First-principles data

montroydite (HgO) in Pnma, -1.6% uniaxial strain along [010] by LDA (VWN) => calculated bandgap 1.01 eV [lab value: unstrained HgO (Pnma): band gap = 2.19 eV (powder, photoconductivity)]
ScInAl2N4 in Cmmm by DD-r2SCANH => calculated bandgap 3.57 eV
YAuOTe in Cmme by GW (G₀W₀@r2SCAN) => calculated bandgap 0.63 eV
C6H4BrNO3 in P21/c by HSE06+D3 => calculated bandgap 2.46 eV
Ir3Si2 in P-3m1 by DFT-HSE06 => calculated bandgap 0.00 eV
RuCu3Al6 in P3m1 by HSEsol => calculated bandgap 0.00 eV
In4Al2Sb3As3 in P-4m2 by DFT-HSE06 => calculated bandgap 0.50 eV
C6H12N2S4 in P-1, at 2 GPa by TASK => calculated bandgap 0.58 eV
Ba2Mn2O5 in P4/mmm by DFT-HSE06 (remark: not the ground state) => calculated bandgap 0.00 eV
VSe in Cmcm by DFT-HSE06 => calculated bandgap 2.44 eV
α-As2Te3, +3% uniaxial strain along [001] by HSEsol => calculated bandgap 0.73 eV [lab value: unstrained As2Te3 (monoclinic, C2/m): band gap = 1.0 eV (0 K)]
RhFe in I41/amd by DFT-PBEsol => calculated bandgap 0.00 eV